Computed values

Formula; Space group; Method; Mean atomic volume [Å³/atom]; observed
Ta4Cr3Fe; Pmmm; r²SCAN; 14.6; -
trigonal CdGa2Br2Cl6; P-3, trigonal; r2SCAN+rVV10; 29.0; -
tetragonal Sr8Ca; I4/mmm, tetragonal; r²SCAN; 55.4; -
Y3ScIn12; P4/mmm; r²SCAN; 24.1; -
monoclinic lanthanum sulfide chloride (LaSCl); P21/c, monoclinic; r2SCAN+rVV10; 28.6; LaSCl (Pbcm): volume 28.01 Å³/atom (diffraction)
monoclinic Cu5MgCl12; C2/m, monoclinic; r2SCAN+U+rVV10; 21.2; -
monoclinic Y4Mo2Ga3C3; C2/c, monoclinic; r²SCAN; 17.4; -
triclinic C11H8Fe2O7S2; P-1, triclinic; r2SCAN+rVV10; 12.0; -
orthorhombic Hf3InP; Cmcm, orthorhombic; r²SCAN; 20.7; -
monoclinic KSr2YI8; P2/m, monoclinic; r2SCAN+rVV10; 45.1; -
monoclinic CoRuAs4; P2/m, monoclinic; r²SCAN; 16.1; -
Y8InSn5; I-4; r²SCAN; 28.8; -
ZrSnSe4; Cmc21; r2SCAN+rVV10; 26.6; -
rhombohedral EuMo6S8; R-3, rhombohedral; r²SCAN; 18.9; volume 18.62 Å³/atom (112 K, diffraction)
cubic Nd3Cu3Sb4; I-43d, cubic; r²SCAN; 23.2; -
tetragonal cadmium oxide (CdO); I4/mcm, tetragonal; r²SCAN; 17.2; CdO (Fm-3m): volume 12.95 Å³/atom (diffraction)
triclinic C16H24N6O22; P-1, triclinic; r2SCAN+rVV10; 8.6; -
Sr2OsN4; P21/m; r²SCAN; 17.3; -
tetragonal CaRhIrSi2; I-4m2, tetragonal; r²SCAN; 16.6; -
Ca6Ag5Ga; Cmmm; r²SCAN; 24.9; -
monoclinic IrPt6Zn; C2/m, monoclinic; r²SCAN; 14.9; -
tetragonal LaRu2Sb2; P4/nmm, tetragonal; r²SCAN; 21.6; -
monoclinic Co2IO6; P2/m, monoclinic; r2SCAN+U; 11.4; -
tetragonal LiMgPdF6; P42nm, tetragonal; r²SCAN; 11.1; -